Simulation summary

When 10H-carborundum [P3m1] is calculated with PET-MAD-S 1.6 (machine-learned potential), the mean atomic volume is 10 Å3/atom. Experiment gives it a volume of 10.34 Å³/atom (diffraction). When Mo2V2S7Te [P3m1] (under biaxial strain of -2% in the (0001) plane) is calculated with PBE+D3(BJ), the mean atomic volume is 17 Å3/atom. When elemental bismuth [P4/nmm] is calculated with PET-OMat-S (machine-learned potential), the mean atomic volume is 35 Å3/atom. In experiments on Bi (R-3m), the volume is 35.38 Å³/atom (diffraction). When SiGe [Cm] is calculated with DFT-PBE, the mean atomic volume is 22 Å3/atom.